DFT (r2SCAN) gives monoclinic Lu6ThPdGe2Si10 (space group Pm) a mass density of 7.95 g/cm3, a decomposition energy (negative if stable) of 51 meV atom⁻¹, a cohesive energy (E_coh) of 5.17 eV/atom and a density of states at the Fermi level of 0.47 per eV per atom. DFT (r2SCAN) gives hexagonal K2Zr3Pd9P7 (space group P-6) a bulk modulus of 125 GPa. DFT (r2SCAN) predicts that a (101) slab of triclinic Sc17Ti4Ta4C21 (space group P-1) has a surface energy of 1.78 J/m2. DFT (r2SCAN) predicts that M-Nb2O5 has an average surface energy γ_avg of the Wulff particle of 0.62 J/m2, a percentage area of the main crystallographic form in the equilibrium habit of 78 %, a flatness of the crystal's equilibrium form of 1, an elongation of the equilibrium morphology of 1.87, an equilibrium morphology sphericity of 0.79 and a 5 nm particle formation energy of -2.791 eV/atom. DFT (r2SCAN) predicts that monoclinic Ta5NbIr4Pt2Al4Sb2 (space group C2) has a ΔEf of -0.73 eV/atom. DFT (PBEsol) predicts that a (01-12) slab of trigonal CsTh2Te3 (space group P-3m1) has a work function φ of 2.76 eV. DFT (PBEsol) gives Ta3Nb2S2 (space group I4/mmm) a magnetic moment of 0.00 μ_B/atom. hybrid DFT (HSE06) predicts that trigonal Bi14SnTcAs8S12 (space group P3m1) has a calculated Eg of 0.77 eV. r2SCAN+rVV10 gives a (101) slab of orthorhombic LaLuSe3 (space group Pnma) a valence band maximum below the vacuum level of 6.05 eV. As measured, Fe2MnAl (Fm-3m) has a saturation moment per atom of 0.295 μB (spontaneous magnetisation). DFT (r2SCAN) gives tetragonal Fe2MnAl (space group I4/mmm) a magnetic moment of 0.00 μ_B/atom. DFT (r2SCAN) gives interstitial H in HfCu2Si2 (space group Cmcm) an E_bind (single H interstitial) of -0.40 eV, a lattice volume expansion due to a single hydrogen interstitial of 2.4 Å³ and a net cell magnetic moment change ΔM for one added H atom of 0.00 μ_B. DFT (r2SCAN) predicts that rhombohedral La5O4Se2F2 (space group R-3m) has a mass density of 6.19 g/cm3, a decomposition energy (negative if stable) of 20 meV atom⁻¹, a cohesive energy (E_coh) of 6.46 eV/atom and a density of states at the Fermi level of 0.19 per eV per atom. the study of a defect (r2SCAN, against HSE06's band edges) predicts that the H interstitial (H_i) in tetragonal Be2AuAlTe4 (space group I-42m) has a defect formation enthalpy at mid-gap EF under the growth conditions most favourable to the defect of 1.42 eV. DFT (PBEsol) predicts that tetragonal Pt3Si (space group P4/nmm) has a bulk modulus of 245 GPa. DFT (r2SCAN) predicts that monoclinic Re5RuN2 (space group P2/m) has a bulk modulus of 397 GPa. hybrid DFT (HSE06) gives cubic ZnBe3Se4 (space group P-43m) a calculated Eg of 3.56 eV. DFT (r2SCAN) predicts that Fe10Pt17Al3 (space group P2/m) has a mass density of 15.36 g/cm3, a cohesive energy (E_coh) of 5.58 eV/atom and a density of states at the Fermi level of 0.432 per eV per atom. DFT (r2SCAN) gives orthorhombic MgCoGaO4 (space group Imma) a mass density of 5.34 g/cm3, a decomposition energy (negative if stable) of 21 meV atom⁻¹ and a cohesive energy (E_coh) of 5.04 eV/atom. DFT (r2SCAN) predicts that a (0001) slab of trigonal Zn3ScN3 (space group P-3m1) has a surface energy of 0.37 J/m2. r2SCAN+rVV10 predicts that a (012) slab of orthorhombic CuInTeS (space group I2_12_12_1) has a surface energy of 0.51 J/m2. r2SCAN+rVV10 predicts that a (001) slab of orthorhombic Gd3NSe3 (space group Pnma) has a surface energy of 0.61 J/m2. r2SCAN+rVV10 gives orthorhombic AcIrSe3 (space group Pnma) a cell volume per atom of 23.3 Å³ per atom. DFT (r2SCAN) predicts that monoclinic GaTeI (space group P2_1/c) has a shear modulus of 7 GPa and an elastic modulus of 18 GPa. r2SCAN+U predicts that orthorhombic LiMg2AlV4O8 (space group C222) has a mass density of 4.54 g/cm3. In experiments on CrO2 (P42/mnm), the saturation moment per atom is 0.69 μB (low-temperature saturation value). DFT (PBEsol) gives rutile CrO2 a magnetic moment of 0.67 μ_B/atom. derived from HSE06, and from the study of self-trapping (r2SCAN+rVV10, with the carrier's self-interaction removed), with any spin-orbit correction predicts that monoclinic AgAl(NH3)F4 (space group P2_1) has a calculated separation of the self-trapped hole level from the CBM (any SOC correction included in the gap) of 2.66 eV. DFT (r2SCAN) gives orthorhombic ZnGaON (space group Pmn2_1) a ΔEf of -1.11 eV/atom. hybrid DFT (HSE06) predicts that monoclinic Cu3AsSe2S2 (space group C2) has a cell volume per atom of 20.0 Å³ per atom. r2SCAN+U gives Mn4Sb2O9 (space group P-3c1) a cell volume per atom of 11.8 Å³ per atom. r2SCAN+rVV10 predicts that orthorhombic Cs2CdHfS4 (space group Fddd) has a mass density of 4.31 g/cm3, a decomposition energy (negative if stable) of 76 meV atom⁻¹ and a cohesive energy (E_coh) of 4.19 eV/atom. DFT (r2SCAN) gives PbZr2TiO8 (space group I-42m) a cell volume per atom of 11.5 Å³ per atom. r2SCAN+rVV10, from the elastic constants gives tetragonal TlCu2SiSe4 (space group I-42m) a longitudinal elastic wave velocity of the polycrystalline aggregate of 3.29 km s⁻¹, a polycrystalline transverse sound velocity of 1.48 km s⁻¹ and an elastic Debye temperature of 174 K.